Simulation summary

At the PET-OMat-S (machine-learned potential) level, CoCuAl<sub>3</sub> [#156] shows a lowest Γ-point phonon frequency excluding acoustic modes (imaginary reported as negative) of 168.1 cm^-1.

At the PET-OMat-S (machine-learned potential) level, SrSnO<sub>3</sub> [#74] (-3% biaxial strain in the (001) plane) shows a lowest Γ-point phonon frequency excluding acoustic modes (imaginary reported as negative) of 83.91 cm^-1.

According to SevenNet-l3i5+D3(BJ) (machine-learned potential), HfZr<sub>2</sub>Se<sub>6</sub> [#12] has a lowest Γ-point phonon frequency excluding acoustic modes (imaginary reported as negative) of 53.17 cm^-1.

At the PET-OMat-S (machine-learned potential) level, V<sub>4</sub>CN<sub>3</sub> [#221] shows a lowest Γ-point phonon frequency excluding acoustic modes (imaginary reported as negative) of -181.0 cm^-1.

At the SevenNet-l3i5 (machine-learned potential) level, ordered InP<sub>0.5</sub>Sb<sub>0.5</sub> [#156] (+1.5% uniaxial strain along [0001], other dimensions held) shows a lowest Γ-point phonon frequency excluding acoustic modes (imaginary reported as negative) of 48.60 cm^-1.

According to LDA, NaAgSe [#129] (+1.5% biaxial strain in the (001) plane) has a lowest Γ-point phonon frequency excluding acoustic modes (imaginary reported as negative) of 59.57 cm^-1.

According to PBEsol, ordered Ga<sub>0.5</sub>Al<sub>0.5</sub>N [#166] (-1% biaxial strain in the (0001) plane) has a lowest Γ-point phonon frequency excluding acoustic modes (imaginary reported as negative) of 201.9 cm^-1, a one-third of the trace of the high-frequency dielectric tensor of 6.215, an orientationally averaged refractive index in the long-wavelength limit of 2.493 and an optical birefringence (extraordinary minus ordinary) of 0.034. Experimentally, Ga0.5Al0.5N (alloy, P63mc) has an electronic permittivity of 4.4 (film, in the basal plane, infrared ellipsometry).

According to SevenNet-0 (machine-learned potential), ordered Sn<sub>0.1</sub>Si<sub>0.4</sub>Ge<sub>0.5</sub> [#119] has a lowest Γ-point phonon frequency excluding acoustic modes (imaginary reported as negative) of 46.65 cm^-1.

According to LDA, Ag<sub>2</sub>H<sub>2</sub>OSe [#6] (remark: doubtful: it relaxed to a cell whose proportions differ from the given one's by over 8%) has a lowest Γ-point phonon frequency excluding acoustic modes (imaginary reported as negative) of 55.56 cm^-1.

At the SevenNet-0 (machine-learned potential) level, HfV<sub>2</sub>TiSi<sub>8</sub> [#8] (remark: doubtful: it relaxed to a cell whose proportions differ from the given one's by over 8%) shows a lowest Γ-point phonon frequency excluding acoustic modes (imaginary reported as negative) of 97.21 cm^-1.

According to MACE-MPA-0 (machine-learned potential), Ge<sub>7</sub>C [#8] has a lowest Γ-point phonon frequency excluding acoustic modes (imaginary reported as negative) of 68.87 cm^-1.

At the SevenNet-l3i5 (machine-learned potential) level, AsGaAl<sub>2</sub>N<sub>4</sub> [#111] shows a lowest Γ-point phonon frequency excluding acoustic modes (imaginary reported as negative) of 114.9 cm^-1.